{"formula": "indium aluminum arsenide In2AlAs3", "sg": "I-4m2, #119", "case": "-1.2% (110) biaxial strain", "xc": "PET-OMat-S (machine-learned potential)", "volume [Å³/atom]": 27}
{"formula": "cubic VC", "xc": "LDA", "density of states within about 0.2 eV of the Fermi level [states/eV per atom]": 0.550, "mean Fermi velocity [10⁵ m/s]": 4.750}
{"formula": "ScNbO4", "sg": "Cmmm", "case": "+1.2% shear strain between [100] and [001]", "xc": "PBEsol", "electron effective mass [m_e]": 0.82}
{"formula": "barium scandium niobium oxide Ba2ScNbO6", "sg": "I4/mmm, #139", "case": "same cell size and shape as Sr2ScNbO6", "xc": "PBE", "mean distance to the nearest neighbour [Å]": 2.163, "mean distance from the Ba site to its 12 nearest neighbours [Å]": 2.872}
{"formula": "rutile-type BeF2", "sg": "P42/mnm", "xc": "r2SCAN", "volume [Å³/atom]": 8, "experiment": "BeF2 (P6222): volume = 12.43 Å³/atom (diffraction)"}
{"formula": "LaSi2", "sg": "I4/mmm", "xc": "SCAN", "density of states within about 0.2 eV of the Fermi level [states/eV per atom]": 0.381, "mean Fermi velocity [10⁵ m/s]": 7.716}
{"formula": "hafnium zirconium oxide HfZrO4", "sg": "Pmmn, #59", "xc": "PBE", "formation energy [eV/atom]": -3.4}
{"formula": "In2PAs", "sg": "P-4m2, #115", "case": "+1% (001) biaxial strain", "xc": "LDA", "strain normal to the (001) plane [%]": -1.115}
{"formula": "vanadium tungsten nitride VW2N3", "sg": "P-6m2, #187", "xc": "rSCAN", "theoretical band gap [eV]": 0.0}
{"formula": "Y-Ti-Co-Ni compound YTiCoNi", "sg": "Pmc2_1, #26", "xc": "PW91", "density of states within about 0.2 eV of the Fermi level [states/eV per atom]": 0.933}
{"formula": "chalcopyrite CuBS2", "case": "(001) in-plane biaxial strain of +1%, no out-of-plane cell relaxation", "xc": "PBEsol", "remark": "doubtful", "mean in-plane stress, positive in tension [GPa]": 2.716}
{"formula": "indium telluride InTe", "sg": "C2/m, #12", "case": "at 1.5 GPa", "xc": "LDA", "density of states within about 0.2 eV of the Fermi level [states/eV per atom]": 0.319, "mean Fermi velocity [10⁵ m/s]": 6.211}
{"formula": "Ti2Nb3C2N3", "sg": "R3m, #160", "case": "at 6 GPa", "xc": "r2SCAN", "volume [Å³/atom]": 10}
{"formula": "PbCdS2", "sg": "P3m1", "xc": "PBEsol", "electron effective mass [m_e]": 0.39}
{"formula": "tungsten molybdenum sulfide WMoS4", "sg": "P-6m2, #187", "xc": "LDA", "volume [Å³/atom]": 17}
{"formula": "CoNiGeSi", "sg": "P2_1, #4", "case": "uniaxial strain ε = +2% along [010]", "xc": "PBEsol", "density of states within about 0.2 eV of the Fermi level [states/eV per atom]": 0.459, "energy relative to the unstrained cell [meV/atom]": 2.693, "uniaxial stress, positive in tension [GPa]": 3.503}
{"formula": "CdI2-type CoBr2", "case": "FM", "xc": "LDA", "theoretical band gap [eV]": 0.0, "experiment": "CoBr2 (P-3m1): band gap = 3.0 eV (film, 1 layer, scanning tunnelling spectroscopy)"}
{"formula": "GeSb2SeTe3", "sg": "R3m", "case": "-2.25% uniaxial strain along [11-20], other dimensions held", "xc": "rev-vdW-DF2", "mean distance to the nearest neighbour [Å]": 2.914, "shortest distance from Se to its first shell of neighbours [Å]": 2.848, "longest distance from Se to its first shell of neighbours [Å]": 3.125}
{"formula": "wurtzite AlN", "xc": "PBE", "elastic constant C33 [GPa]": 349.3, "elastic constant C44 [GPa]": 114.3, "Poisson's ratio (Hill average)": 0.233, "Vickers hardness (empirical estimate) [GPa]": 18.53, "longitudinal speed of sound in a polycrystal [km/s]": 10.49, "transverse speed of sound in a polycrystal [km/s]": 6.188, "experiment": "C33 = 395 GPa (wurtzite), C44 = 118 GPa (hexagonal, single crystal, 298 K), Poisson's ratio = 0.24 (ceramic, 298 K, hot-pressed), Vickers hardness = 11.77 GPa (hexagonal), longitudinal speed of sound = 10.92 km/s (single crystal, average of measured single-crystal elastic constants), transverse speed of sound = 6.4 km/s (from the single-crystal elastic constants)"}
{"formula": "CsBa2PBr2", "sg": "P-6m2, #187", "xc": "SevenNet-l3i5 (machine-learned potential)", "formation energy [eV/atom]": -1.7}
{"formula": "V6CN2", "sg": "P312, #149", "xc": "vdW-DF-cx", "density of states within about 0.2 eV of the Fermi level [states/eV per atom]": 0.500}
{"formula": "tin hafnium oxide SnHf3O8", "sg": "P3m1, #156", "case": "-0.8% (0001) biaxial strain", "xc": "LDA", "volume [Å³/atom]": 29}
{"formula": "rock salt RbH", "case": "+1.5% (001) biaxial strain", "xc": "vdW-DF-cx", "remark": "without LO-TO splitting", "highest zone-center phonon [cm-1]": 449}
{"formula": "indium gallium aluminum antimonide InGaAlSb3", "sg": "Cm, #8", "xc": "MACE-MPA-0 (machine-learned potential)", "formation energy [eV/atom]": -0.1}
{"formula": "In6Se5S", "case": "sheet, +1% uniaxial strain along a shortest lattice vector", "xc": "PBE+D3(BJ)", "remark": "doubtful", "ionization potential [eV]": 5.8}
{"formula": "scandium gallium aluminum oxide Sc2GaAlO6", "sg": "P-6m2, #187", "xc": "PBEsol", "remark": "without LO-TO splitting", "highest zone-center phonon [cm-1]": 751}
{"formula": "indium aluminum gallium sulfide In4AlGaS6", "case": "nanosheet, same cell size and shape as In4AlGaSe6", "xc": "PBEsol", "theoretical smallest direct gap [eV]": 1.498}
{"formula": "scandium aluminum nitride ScAlN2", "sg": "P3m1, #156", "case": "same cell size and shape as InAlN2", "xc": "HSE06", "theoretical smallest direct gap [eV]": 4.215}
{"formula": "MoReS2Te2", "sg": "Imm2, #44", "case": "(001) in-plane biaxial strain of +2.4%, no out-of-plane cell relaxation", "xc": "r2SCAN+rVV10", "density of states within about 0.4 eV of the Fermi level [states/eV per atom]": 0.432}
{"formula": "lanthanum bismuth aluminum oxide LaBiAl2O6", "sg": "R32, #155", "xc": "PBEsol", "theoretical band gap [eV]": 2.5}
{"formula": "Nb-W-Mo compound NbW2Mo2", "sg": "Cm, #8", "case": "+3.6% (001) biaxial strain", "xc": "PBE", "volume [Å³/atom]": 17}
{"formula": "GeSiC2", "sg": "P-6m2, #187", "xc": "LDA", "formation energy [eV/atom]": 0.7}